Simulation summary

- A15 Nb₃Ir: DFT (PBE) shear modulus 103 GPa, Young's modulus 268 GPa
- NaBiF₆ in R3̄, rhombohedral: r2SCAN meta-GGA bulk modulus 11 GPa
- RbNaTiO₃ in C2/c, monoclinic: HSE06 hybrid DFT computed least direct gap 5.39 eV
- Li₂ZnO₂ in Fdd2, orthorhombic: r2SCAN meta-GGA electronic permittivity by r2SCAN 3.31
- NaLiMgSi in F4̄3m, cubic: HSE06 hybrid DFT computed band gap 0.41 eV
- CoMnS₂ in P4̄m2, tetragonal: r2SCAN+rVV10 (remark: the magnetic order is undecided) largest atomic moment 4.04 μB, magnetisation 0.30 T, size of the spin polarisation at Fermi level 100 %, lead of parallel spins over the best other order -243 meV per magnetic atom
- TaFeC in P4/nmm, tetragonal: r2SCAN meta-GGA formation energy -0.44 eV per atom
- LaPt₂Al in P6₃/mmc, hexagonal: r2SCAN meta-GGA magnetic moment 0.00 μB per atom
- Ca₂PbIrO₆ in R3, rhombohedral: r2SCAN meta-GGA density 7.07 g/cm³, energy above competing phases 40 meV/atom, cohesive energy 5.04 eV/atom
- dolerophanite (Cu₂O(SO₄)): r2SCAN+rVV10 spin polarisation of a current along its best direction 0.0 %, largest altermagnetic splitting 0.00 eV, mean altermagnetic splitting 0.000 eV, lead of the best altermagnetic order over the best other -5.2 meV per magnetic atom
- Na₂B₂S₅ in Cmcm, orthorhombic: DFT (PBE) volume 26.4 Å³ per atom; vs experiment: Na2B2S5 (Pnma): volume = 21.45 Å³/atom (diffraction)
- Dy2PtAl6Si4 in R-3m: DFT (PBE) density 5.19 g/cm³, energy above competing phases -1 meV/atom, states at Fermi level 0.24 per eV per atom
- LiEuF₃ in Pm3̄m, cubic: r2SCAN meta-GGA computed least direct gap 1.11 eV
- B₄S₆Cl₄ in P1, triclinic: r2SCAN+D4 volume 23.9 Å³ per atom
- Te₃Cl₂ in P2₁/c, monoclinic: r2SCAN+rVV10 volume 32.7 Å³ per atom; vs experiment: volume = 30.26 Å³/atom (diffraction)
- CsAuTe in Pnma: r2SCAN meta-GGA formation energy -0.82 eV per atom
- Ba2TiMoO6 in Fm-3m: r2SCAN meta-GGA formation energy -3.02 eV per atom
- MgSO₄ in I4̄, tetragonal: HSE06 hybrid DFT computed least direct gap 7.38 eV, density 1.88 g/cm³; vs experiment: MgSO4 (phase not stated): density = 2.96 g/cm³
- NaV₂O₄ in P2/c, monoclinic: r2SCAN+rVV10 (remark: the magnetic order is undecided) magnetic moment 0.43 μB per atom
- LiBaNdTe3 in Cmcm: DFT (PBE) (remark: 4f moments left out) magnetic moment 0.00 μB per atom
- YBS₃ in Pna2₁, orthorhombic: DD-RSH-CAM with spin-orbit coupling computed band gap 3.69 eV
- DyCuS₂ in Pnma, orthorhombic: r2SCANh (remark: 4f moments left out) magnetic moment 0.00 μB per atom
- Na₂Fe₃O₆ in P1̄, triclinic: r2SCAN+U+rVV10 formation energy -1.65 eV per atom
- Cu₂PO₄ in C2/c, monoclinic: r2SCAN meta-GGA volume 11.7 Å³ per atom